Computed values

MACE-MPA-0 (machine-learned potential) predicts that cubic Zr4Mo7Ge6 (Im-3m, cubic) has an E_form of -0.31 eV atom⁻¹.

PBEsol predicts that Pt3Mn4Cu (I4/mmm) (at 15 GPa) has an average volume per atom of 12.2 Å3/atom.

r2SCAN predicts that monoclinic Zn2Si2P3Bi (C2, monoclinic) has a direction-averaged hole mass mh (harmonic mean) of 0.217 mₑ.

TM gives tetragonal Fe2B (I4/mcm, tetragonal) (-2.4% equibiaxial strain in (001)) a net magnetization of 1.20 μB per atom. Experimentally, unstrained Fe2B (CuAl2 type, I4/mcm) has a saturation moment per atom of 1.27 μB.

SevenNet-0 (machine-learned potential) predicts that tetragonal YbPd5Al2 (I4/mmm, tetragonal) has an average volume per atom of 16.0 Å3/atom.

r2SCAN+SOC predicts that Ni3Ag (Pm-3m) (remark: doubtful) has a density of states within about 0.2 eV of the Fermi energy of 1.004 states/eV per atom.

r2SCAN gives tetragonal La (I4/mmm, tetragonal) a calculated VBM–CBM gap of 0.00 eV. Measurements on La (Fm-3m) find a band gap of 0 eV (a metal, no gap).

r2SCAN predicts that cubic IrSn2 (Fm-3m, cubic) has an elastic stiffness coefficient c44 of 34.37 GPa, a νH of 0.370, a longitudinal wave velocity of the polycrystalline aggregate of 4.016 km s⁻¹, a speed of sound (shear waves, polycrystal) of 1.826 km s⁻¹ and a ΘD (elastic) of 220.4 K.

OFR2 predicts that monoclinic Hf3ZrC2 (C2/m, monoclinic) (remark: doubtful: it includes the strain energy of another functional's geometry) has an E_form of -0.77 eV atom⁻¹.

r2SCAN+rVV10 predicts that trigonal FeNiCl6 (P-31m, trigonal) has an average volume per atom of 22.2 Å3/atom.

rev-vdW-DF2 predicts that Re3SSe5 (Cm) has an E_form of -0.22 eV atom⁻¹.

Hartree-Fock predicts that cubic Kr (Fm-3m, cubic) (at 3 GPa) has a calculated VBM–CBM gap of 16.23 eV. Experiment gives Kr (solid, Fm-3m) at ambient pressure a band gap of 11.7 eV (20 K, optical absorption).